Simulation summary

Within DFT (LDA), Co2IrPd2Si5 (space group P4mm) (remark: doubtful: it includes the strain energy of another functional's geometry) is found to have a formation energy of -0.4 eV/atom.
Experiment gives WO3 (P21/c) a formation enthalpy of -195.7 kcal/mol (298 K). Within DFT-PBE, orthorhombic tungsten trioxide (WO₃) (space group Pbca, No. 61) is found to have a formation energy of -2.1 eV/atom.
Within DFT-PBEsol, Hf3Sn3N8 (space group R-3m) (-1% biaxial strain in the (11-20) plane) is found to have a volume of 13 Å³/atom.
NiMgTi2O6 (space group R3) was studied in DFT-PBEsol, where its largest spin moment on one atom equals 1.488 μB.
A sheet of SnSeTe was studied in rSCAN, where its density of states within about 0.2 eV of the Fermi level equals 0.268 states/eV per atom.
rhombohedral Pt-Hg-Sn compound Pt₂Hg₃Sn (space group R3m, No. 160) was studied in DFT-PBE, where its density equals 13.34 g/cm³, its mean distance to the nearest neighbour equals 2.781 Å, its lattice constant a equals 4.596 Å, its lattice constant c equals 22.67 Å and its mean distance from the Hg site to its 4 nearest neighbours equals 2.844 Å.
Within DFT-r2SCAN, tetragonal Pt-Ga-Pb compound Pt₆GaPb (space group P4/mmm, No. 123) (+0.5% biaxial strain in the (100) plane) is found to have a volume of 16 Å³/atom.
orthorhombic barium titanium tin oxide Ba₃Ti₂SnO₉ (space group Cmmm, No. 65) (+1.5% biaxial strain in the (010) plane, other dimensions held) was studied in DFT-PBE, where its calculated smallest direct gap equals 2.305 eV.
Within DFT-PBEsol, MgZnO2 (space group P3m1) is found to have a static dielectric constant of 8.
As measured, ScNbO4 (monoclinic wolframite-type, P2/c) at ambient pressure has a band gap of 4.8 eV (powder, UV-vis diffuse reflectance). ScNbO4 (space group P-4m2) (at 16 GPa) was studied in GW (G₀W₀@LDA), where its calculated band gap equals 3.1 eV.
Within PBE0@PBE, trigonal ordered BiTe₀.₅Se₀.₅ (space group P3m1, No. 156) (remark: doubtful: the step to a band edge, which was taken from another method's bands, may not hold here) is found to have a calculated band gap of 0.9 eV.
Within DFT (LDA), delafossite CuInO2 (space group R-3m) (-3% uniaxial strain along [0001]) (remark: doubtful) is found to have a uniaxial stress, positive in tension of -7.864 GPa.